Computed values

## orthorhombic Cd1 O4 Sn1 Zn2 [Pmm2]
hybrid DFT (HSE06) results
calculated lowest direct band-gap energy E_dir: 2.095 eV

## Pb6CdS7 [I4/mmm], +1% biaxial strain in the (001) plane, other dimensions held
hybrid DFT (HSE06) results
calculated lowest direct band-gap energy E_dir: 1.313 eV

## dry ice (carbon dioxide), +1.5% uniaxial deformation along [110]
DFT-LDA results
calculated lowest direct band-gap energy E_dir: 7.480 eV

## triclinic C12H4I4Se2S4 [P-1], 8 GPa
r²SCAN+rVV10 results
remark: doubtful: the gap is so narrow that the bands may be crossed or inverted
calculated lowest direct band-gap energy E_dir: 0.043 eV

## rhombohedral Cd1 La1 P1 S1 [R-3m], applied [0001]–[1-100] shear of +3.6%
hybrid DFT (HSE06) results
calculated lowest direct band-gap energy E_dir: 1.250 eV

## tetragonal ordered Cd0.25Hg0.75S [I-42m]
r²SCANh results
calculated lowest direct band-gap energy E_dir: 0.728 eV

## monoclinic ordered CaS0.8Se0.2 [C2/m]
hybrid DFT (HSE06) results
calculated lowest direct band-gap energy E_dir: 3.740 eV

## trigonal sodium aluminum tungstate [P-3m1]
DFT (PBEsol) results
calculated lowest direct band-gap energy E_dir: 4.594 eV

## trigonal Mo1 O6 Sr1 Te1 [P312], in the unit cell of SrMnTeO6
hybrid DFT (HSE06) results
calculated lowest direct band-gap energy E_dir: 1.513 eV
elastic stiffness coefficient c11: 233.1 GPa
elastic stiffness coefficient c12: 211.9 GPa
elastic stiffness coefficient c13: 90.14 GPa
elastic stiffness coefficient c33: 150.4 GPa
elastic stiffness coefficient c44: 48.68 GPa

## trigonal Cl4 Sb4 Se3 Te1 [P3m1]
HSE06+D3 results
calculated lowest direct band-gap energy E_dir: 1.659 eV
directionally averaged hole effective mass (harmonic mean): 1.036 m0

## trigonal ordered ZnS0.625Se0.25Te0.125 [P3m1]
hybrid DFT (HSE06) results
calculated lowest direct band-gap energy E_dir: 1.183 eV
median energy of optical transitions: 6.736 eV

## WCl6 [R-3], at 6 GPa
HSE06+D3 results
calculated lowest direct band-gap energy E_dir: 2.240 eV
directionally averaged hole effective mass (harmonic mean): 0.658 m0

## MgHg2S3 [Cc], +1.2% uniaxial strain along [010]
hybrid DFT (HSE06) results
calculated lowest direct band-gap energy E_dir: 1.603 eV
strain-induced change in total energy: 0.583 meV per atom
uniaxial stress σ (positive in tension): 0.637 GPa

## stannite-type CuMn2InSe4
DFT (PBEsol) results
calculated lowest direct band-gap energy E_dir: 0.813 eV

## coesite (silica) [C2/c], biaxially strained by +1.6% in the (010) plane
evGW@r²SCAN results
calculated lowest direct band-gap energy E_dir: 9.667 eV
experiment: unstrained SiO2 (P42/mnm): optical gap 8.75 eV (single crystal, 290 K, optical absorption threshold)

## fcc xenon
HSE12 results
calculated lowest direct band-gap energy E_dir: 7.762 eV
directionally averaged hole effective mass (harmonic mean): 1.471 m0
experiment: band gap 9.3 eV (solid, 55 K)

## γ-glycine (C2H5NO2) [P31], at 2 GPa
rVV10 results
calculated lowest direct band-gap energy E_dir: 4.866 eV
experiment: C2H5NO2 (P31) at ambient pressure: optical gap 4.86 eV (UV-vis transmission)

## Sr2ZrTiO6 [Fm-3m]
HISS results
calculated lowest direct band-gap energy E_dir: 4.767 eV

## hexagonal germanium diiodide [P63mc], in the unit cell of GeAt2
DSH results
calculated lowest direct band-gap energy E_dir: 2.995 eV
experiment: unstrained GeI2 (P-3m1): band gap 2.59 eV (optical measurement)

## hexagonal As1 K1 Sn1 [P63mc], in the unit cell of KSnSb
DFT (r2SCAN) results
calculated lowest direct band-gap energy E_dir: 0.629 eV

## B5N4P [Imm2]
hybrid DFT (HSE06) results
calculated lowest direct band-gap energy E_dir: 1.419 eV

## C4H10Se [P1], on the lattice of C4H10S
r²SCAN+D3(BJ) results
remark: doubtful: a control may not isolate what it is meant to, or may not be quite as described
calculated lowest direct band-gap energy E_dir: 3.720 eV

## AgBSi4N4 [P-43m]
BLYP results
calculated lowest direct band-gap energy E_dir: 1.263 eV

## monoclinic C7H8S [P21], 6 GPa
HSE06+D3 results
calculated lowest direct band-gap energy E_dir: 4.444 eV